Calculated properties

Ta (space group Im3̄m) was studied in rev-vdW-DF2, where its cell volume per atom equals 18.0 A^3/atom. Measurements on it find a volume of 18.06 Å³/atom (diffraction).
Within DFT (r2SCAN), In2Al3N2As3 (space group R3m) (at 2 GPa) is found to have a cell length a of 3.750 Å, a lattice parameter c of 47.17 Å, a mass per unit volume of 4.885 g cm⁻³, an average nearest-neighbour interatomic distance of 2.198 Å and an average distance from the N site to its 4 nearest neighbors of 2.176 Å.
ilmenite NbLiO₃ ((101̄0)-plane biaxial strain: +2.4%) was studied in PET-OMAD-S (machine-learned potential), where its E_strain equals 5.063 meV atom⁻¹ and its average in-plane stress (σxx + σyy)/2 (tensile > 0) equals 2.912 GPa.
niobium chromium nitride (NbCrN₂) (space group Pmm2) (+2.4% uniaxial deformation along [001]) was studied in DFT (r2SCAN), where its mean density of states in a window of roughly ±0.2 eV centred on EF equals 0.481 states/eV per atom and its average band velocity magnitude at EF equals 2.593 10⁵ m/s.
titanium chromium nitride (Ti₄CrN₅) (space group I4/m) was studied in hybrid DFT (HSE06), where its net magnetic moment μ equals 0.27 μ_B/atom.
Within PET-OMat-S (machine-learned potential), SrLa2FeO6 (space group R-3) is found to have a cell volume per atom of 14.9 A^3/atom.
SiGeO4 (space group I-4m2) was studied in MACE-MPA-0 (machine-learned potential), where its bulk modulus B0 equals 179 GPa.
Within PBE+U, potassium iron vanadium oxide (KFeV₂O₆) (space group P4mm) is found to have a maximum site-projected spin moment of 4.170 μB.
Within DFT (LDA), chromium manganese telluride (CrMnTe₂) (space group Pnnm) ((001) plane strained biaxially by +1.5%, remaining dimensions unchanged) is found to have a net magnetic moment μ of 0.00 μ_B/atom.
Within DFT-PBEsol, a nanosheet of cadmium chloride (CdCl₂) (in-plane εxx = εyy = +1.6%) is found to have an average nearest-neighbour interatomic distance of 2.642 Å, a height difference Δz between the highest and lowest atoms of 2.810 Å, a shortest Cl–X distance (X in the first shell) of 2.642 Å and a maximum distance from Cl to its first-shell neighbors of 2.642 Å.
Within DFT-PBE, indium gallium aluminum nitride (In₂Ga₅AlN₈) (space group Cm) ((100)-plane biaxial strain: +1.5%) is found to have an electron band mass of 0.12 m₀.
Within DFT (LDA), YPt5 (space group P6/mmm) is found to have a mean density of states in a window of roughly ±0.2 eV centred on EF of 0.664 states/eV per atom.
Within DFT-PBEsol, AuSbSe₂ (space group P3m1) is found to have a mass per unit volume of 6.942 g cm⁻³, an average nearest-neighbour interatomic distance of 2.580 Å, a cell length a of 4.635 Å, a lattice parameter c of 6.127 Å and an average distance from the Sb site to its 4 nearest neighbors of 2.682 Å.
Al₂InAsSb₂ (space group Cm) was studied in DFT-PBE, where its cell volume per atom equals 29.8 A^3/atom.
Within SevenNet-0 (machine-learned potential), lead zirconium titanium oxide (Pb₂ZrTiO₆) (space group Pmm2) (remark: without LO-TO splitting) is found to have a highest phonon wavenumber at q = 0 (without LO–TO splitting) of 714 cm-1.
Within DFT-PBEsol, wurtzite BeO (space group P6₃mc) (-0.8% uniaxial deformation along [0001]) is found to have a cell length a of 2.700 Å, a lattice parameter c of 4.343 Å, a mass per unit volume of 3.031 g cm⁻³, an average nearest-neighbour interatomic distance of 1.645 Å, a shortest O–X distance (X in the first shell) of 1.645 Å and a maximum distance from O to its first-shell neighbors of 1.645 Å. Experimentally, unstrained BeO (wurtzite, P63mc) has a = 2.698, c = 4.38 Å (298 K) and a density of 3.01 g/cm³ (X-ray density).